DFT-PBE gives Sn2Cu5Ag (No. 6) (+1.6% [001] uniaxial strain) a volume of 16 Å³/atom. DFT-PBE predicts that VLiAsO5 (No. 62) (+1.5% [100] uniaxial strain) has a volume of 12 Å³/atom. As measured, unstrained VLiAsO5 (Pnma) has a volume of 11.39 Å³/atom (diffraction).